First-principles data

crystal  symmetry  functional  remark  result  expt.
V12AuGe3  Pmmm  r2SCAN meta-GGA  -  net magnetization 0.00 μB per atom  -
Cu2Ag3In4  C2/m  r2SCAN meta-GGA  -  cell volume per atom 19.7 Å3/atom  -
Sr2PtAu3Sn4  P-4m2  r2SCAN meta-GGA  -  shortest Au–Sn bond length 2.69 angstrom; shortest Pt–Sn bond length 2.71 angstrom; shortest Sr–Pt bond length 3.54 angstrom  -
Ca2VO4Cl  Pbcm  r2SCAN meta-GGA  -  average partial charge on calcium by Bader partitioning 1.64 e; average partial charge on vanadium by Bader partitioning 2.23 e; average partial charge on oxygen by Bader partitioning -1.17 e; average partial charge on chlorine by Bader partitioning -0.81 e  -
AuAlO2  R-3m  r2SCAN meta-GGA  -  theoretical smallest direct gap including spin–orbit coupling (SOC) 1.93 eV  -
C18H13BrN2O2  Pc  r2SCAN+rVV10  -  me* (DOS) 2.8 mₑ; Nc at room temperature 1.2e+20 cm^-3; E_CB2 − E_CB1 0.00 eV; valence-band hole effective mass 3.9 mₑ; m*_DOS,h 4.1 mₑ; effective density of states in the valence band at room temperature 2.1e+20 cm^-3  -
Mg2Ti2Rh3  R-3m  r2SCAN meta-GGA  -  11 component of the elastic stiffness tensor in Voigt notation 205 GPa; 12 component of the elastic stiffness tensor in Voigt notation 89.5 GPa; 13 component of the elastic stiffness tensor in Voigt notation 75.8 GPa; 33 component of the elastic stiffness tensor in Voigt notation 150 GPa; 44 component of the elastic stiffness tensor in Voigt notation 47.0 GPa; 14 component of the elastic stiffness tensor in Voigt notation 16.2 GPa  -
AgCuAs2O6  C2/c  r2SCAN shifted to the HSE06 gap  -  zero-frequency electronic refractive index 2.10; ε∞ 4.40; refractive index at 589 nm 2.06; long-wavelength Δn 0.143; birefringence at 589 nm 0.245; lowest photon energy with direct absorption coefficient α_dir ≥ 1 μm⁻¹ 1.38 eV  -
AgBiS2 (silver bismuth sulfide)  R-3m  r2SCAN+rVV10  elastically unstable  volumetric mass density 5.65 g cm⁻³  AgBiS2 (phase not stated): density = 7.02 g/cm³ (300 K, X-ray density)
Ta3Mo5  Immm  r2SCAN meta-GGA  -  imaginary part of the interband dielectric function at 0.5 eV 40; imaginary part of the interband dielectric function at 0.75 eV 45; imaginary part of the interband dielectric function at 1 eV 38; imaginary part of the interband dielectric function at 1.25 eV 34; imaginary part of the interband dielectric function at 1.5 eV 33; imaginary part of the interband dielectric function at 2 eV 25  -
C2HAgN4O2  P21/c  r2SCAN+rVV10  -  in-plane electron effective mass 9.8 mₑ; me* (DOS) 8.5 mₑ; Nc at room temperature 6.2e+20 cm^-3; E_CB2 − E_CB1 0.00 eV; valence-band hole effective mass 7.1 mₑ; intralayer hole effective mass 5.1 mₑ  -
TaMoCo  Ima2  r2SCAN meta-GGA  -  Re εr at 633 nm wavelength 0.10; imaginary part of the dielectric function at 633 nm 38  -
Ag3Bi4S8  C2/m  r2SCAN meta-GGA  -  electronic density of states at the Fermi level N(EF) 0.30 per eV per atom  -
Na2MnGe2S6  Cc  r2SCAN meta-GGA  -  EFG tensor eigenvalue Vzz for Mn -1.20 ×10²¹ V/m²; quadrupole asymmetry parameter for manganese 0.64; modulus of the manganese nuclear quadrupole coupling e²Qq/h 9.54 MHz; highest zero-field quadrupole resonance frequency of the Mn nuclei 2.68 MHz  -
Ba2Zn5Ga3  P-4m2  r2SCAN meta-GGA  -  spectral width of the indefinite-permittivity range 0.00 eV; mean ε2 over 800–2500 nm (interband only, no Drude term) 35  -
KF3  P212121  r2SCAN meta-GGA  -  r2SCAN-calculated gap in the absence of spin-orbit effects 2.81 eV  -
TlPdF6  P-1  r2SCAN meta-GGA  -  EFG tensor eigenvalue Vzz for Tl -21.6 ×10²¹ V/m²; quadrupole asymmetry parameter for thallium 0.12  -
TlMgUCl6  P-31c  r2SCAN+U  -  cell volume per atom 31.6 Å3/atom  -
CuFeS2  I-42d  r2SCAN meta-GGA  -  highest spin moment in any atom-centred sphere 3.36 μB; average spin splitting in the highest 1 eV of occupied states 0.018 eV; average spin splitting within 1 eV above the conduction band minimum 0.005 eV; energy difference E_non-AM − EAM between the most stable non-altermagnetic and altermagnetic orders 66 meV per magnetic atom  ordered moment = 3.23 μB (chalcopyrite, tetragonal, for Fe, 300 K, powder neutron diffraction)
Sr2Ti6O11N2  Cm  r2SCAN meta-GGA  -  11 component of the elastic stiffness tensor in Voigt notation 173 GPa; 12 component of the elastic stiffness tensor in Voigt notation 114 GPa; 13 component of the elastic stiffness tensor in Voigt notation 80.5 GPa; 22 component of the elastic stiffness tensor in Voigt notation 322 GPa; 23 component of the elastic stiffness tensor in Voigt notation 94.3 GPa; 33 component of the elastic stiffness tensor in Voigt notation 267 GPa  -
CaTiN2  Pmmn  r2SCAN meta-GGA  -  EFG tensor eigenvalue Vzz for Ca -0.64 ×10²¹ V/m²; quadrupole asymmetry parameter for calcium 0.12; modulus of the calcium nuclear quadrupole coupling e²Qq/h 0.630 MHz; highest zero-field quadrupole resonance frequency of the Ca nuclei 0.135 MHz; EFG tensor eigenvalue Vzz for Ti 1.76 ×10²¹ V/m²; quadrupole asymmetry parameter for titanium 0.68  -
Ti4CAs2N  P-3m1  r2SCAN meta-GGA  -  imaginary part of the interband dielectric function at 0.5 eV 49; imaginary part of the interband dielectric function at 0.75 eV 37; imaginary part of the interband dielectric function at 1 eV 31; imaginary part of the interband dielectric function at 1.25 eV 27; imaginary part of the interband dielectric function at 1.5 eV 23; imaginary part of the interband dielectric function at 2 eV 20  -
C7H4EuO5P  Pna21  r2SCAN+rVV10  -  me* (DOS) 14 mₑ; Nc at room temperature 1.3e+21 cm^-3; spacing of the two lowest conduction bands in the spin channel of the CBM 0.00 eV; separation between Ec↑ and Ec↓ 3.41 eV; valence-band hole effective mass 2.5 mₑ; m*_DOS,h 6.5 mₑ  -
UCoP2  P4/nmm  r2SCAN meta-GGA  -  average partial charge on uranium by Bader partitioning 1.58 e; average partial charge on cobalt by Bader partitioning 0.04 e; average partial charge on phosphorus by Bader partitioning -0.81 e  -